Computed values

compound & space group & system & theory & remark & result & experimental value \\
\hline
YCu & Pnma & on the lattice of YNi & DFT (PBEsol) & - & D(E) averaged from about 0.2 eV below to about 0.2 eV above E_F 0.867 states/eV per atom & - \\
ZrS & P63/mmc & - & DFT (PBE) & doubtful & D(E) averaged from about 0.2 eV below to about 0.2 eV above E_F 0.374 states/eV per atom; mean Fermi velocity ⟨v_F⟩ 4.312 10⁵ m/s & - \\
Bi₂P₂S₃ & R3̄m, #166 & - & r2SCAN meta-GGA & - & D(E) averaged from about 0.2 eV below to about 0.2 eV above E_F 0.261 states/eV per atom & - \\
Zn₂Ga₂C₃ & R3m, #160 & on the lattice of Zn2Sn2C3 & optB88-vdW & - & D(E) averaged from about 0.2 eV below to about 0.2 eV above E_F 0.591 states/eV per atom & - \\
Re₂SSe₃ & P3m1, #156 & on the lattice of W2SSe3 & r²SCAN+rVV10 & - & D(E) averaged from about 0.2 eV below to about 0.2 eV above E_F 0.823 states/eV per atom & - \\
Hf2TiN3 & I4/mmm & - & DFT (PBEsol) & doubtful & D(E) averaged from about 0.2 eV below to about 0.2 eV above E_F 0.334 states/eV per atom & - \\
rock-salt CdSe & - & +1.2% uniaxial strain along [111] & PW91 & doubtful & D(E) averaged from about 0.2 eV below to about 0.2 eV above E_F 0.191 states/eV per atom & - \\
Si₃GeSn₂ & Imm2, #44 & +1.6% uniaxial strain along [001] & WC & - & D(E) averaged from about 0.2 eV below to about 0.2 eV above E_F 0.106 states/eV per atom & - \\
fluorite-type CoSi2 & Fm-3m & - & optB88-vdW & - & D(E) averaged from about 0.2 eV below to about 0.2 eV above E_F 0.354 states/eV per atom; mean Fermi velocity ⟨v_F⟩ 7.320 10⁵ m/s & - \\
NbSi3C4 & P3m1 & - & r2SCAN meta-GGA & - & D(E) averaged from about 0.2 eV below to about 0.2 eV above E_F 0.297 states/eV per atom & - \\
Zr₂MoRu₃Si₃ & Amm2, #38 & +1% uniaxial strain along [100] & DFT (PBEsol) & - & D(E) averaged from about 0.2 eV below to about 0.2 eV above E_F 0.575 states/eV per atom; E_strain 0.675 meV/atom; axial stress under uniaxial loading (tensile positive) 1.363 GPa & - \\
WReS₄ & P6̄m2, #187 & - & r²SCAN+rVV10 & - & D(E) averaged from about 0.2 eV below to about 0.2 eV above E_F 0.384 states/eV per atom; spin polarisation near the Fermi level 67.89 %; max. atomic spin moment m_s 0.774 μ_B & - \\
PtNiGeSi & Pmc21 & +1% biaxial strain in the (001) plane & DFT (PBEsol) & - & D(E) averaged from about 0.2 eV below to about 0.2 eV above E_F 0.268 states/eV per atom; E_strain 2.073 meV/atom; average in-plane stress (σ_xx + σ_yy)/2 (tensile > 0) 2.308 GPa & - \\
B2 LiHg & - & -1.5% uniaxial strain along [110] & rVV10 & - & D(E) averaged from about 0.2 eV below to about 0.2 eV above E_F 0.324 states/eV per atom; mean Fermi velocity ⟨v_F⟩ 11.41 10⁵ m/s; E_strain 0.263 meV/atom; axial stress under uniaxial loading (tensile positive) -0.471 GPa & - \\
HgZn2PAs & P4mm & - & DFT (PBEsol) & - & D(E) averaged from about 0.2 eV below to about 0.2 eV above E_F 0.423 states/eV per atom & - \\
Si₅Ge₄Sn & R3m, #160 & -1.6% biaxial strain in the (0001) plane & DFT (PBE) & - & D(E) averaged from about 0.2 eV below to about 0.2 eV above E_F 0.102 states/eV per atom; E_strain 6.166 meV/atom; average in-plane stress (σ_xx + σ_yy)/2 (tensile > 0) -2.596 GPa & - \\
AuAlSn₂O₆ & Pmm2, #25 & at 5 GPa & DFT (PBE) & doubtful & D(E) averaged from about 0.2 eV below to about 0.2 eV above E_F 0.177 states/eV per atom & - \\
Ti₂Zn₃Sb₄ & P4̄3m, #215 & at 1 GPa & DFT-LDA & - & D(E) averaged from about 0.2 eV below to about 0.2 eV above E_F 0.561 states/eV per atom; spin polarisation near the Fermi level 47.66 %; max. atomic spin moment m_s 1.284 μ_B & - \\
Li₂CdSnPb₂ & R3m, #160 & - & DFT (PBE) & - & D(E) averaged from about 0.2 eV below to about 0.2 eV above E_F 0.351 states/eV per atom; VRH shear modulus G 7.57 GPa; Hill-averaged Young's modulus 21.03 GPa; stiffness matrix element C11 43.84 GPa; stiffness matrix element C12 24.79 GPa; stiffness matrix element C13 23.65 GPa & - \\
Ti₂TaAlRu₄ & P4/mmm, #123 & - & r2SCAN meta-GGA & - & D(E) averaged from about 0.2 eV below to about 0.2 eV above E_F 0.152 states/eV per atom & - \\
AgCuPdSn & Pm, #6 & +1.2% biaxial strain in the (100) plane & DFT (PBEsol) & - & D(E) averaged from about 0.2 eV below to about 0.2 eV above E_F 0.362 states/eV per atom; E_strain 2.011 meV/atom; average in-plane stress (σ_xx + σ_yy)/2 (tensile > 0) 1.690 GPa & - \\
InFeNP & Pmm2, #25 & +3% biaxial strain in the (001) plane, other dimensions held & DFT (PBEsol) & - & D(E) averaged from about 0.2 eV below to about 0.2 eV above E_F 0.613 states/eV per atom; mean Fermi velocity ⟨v_F⟩ 3.299 10⁵ m/s; E_strain 25.94 meV/atom; average in-plane stress (σ_xx + σ_yy)/2 (tensile > 0) 8.505 GPa & - \\
face-centered cubic Co & - & - & RPBE & - & D(E) averaged from about 0.2 eV below to about 0.2 eV above E_F 1.178 states/eV per atom; mean Fermi velocity ⟨v_F⟩ 3.839 10⁵ m/s; spin polarisation near the Fermi level -76.20 %; max. atomic spin moment m_s 1.692 μ_B & Co (cubic close-packed (fcc), nanocrystalline, Fm-3m): ordered moment = 1.8 μB (film, 21.6 nm, for Co, 300 K, SQUID magnetometry) \\
ZrTiSi₂ & Pmn2₁, #31 & - & DFT-LDA & - & D(E) averaged from about 0.2 eV below to about 0.2 eV above E_F 0.293 states/eV per atom & - \\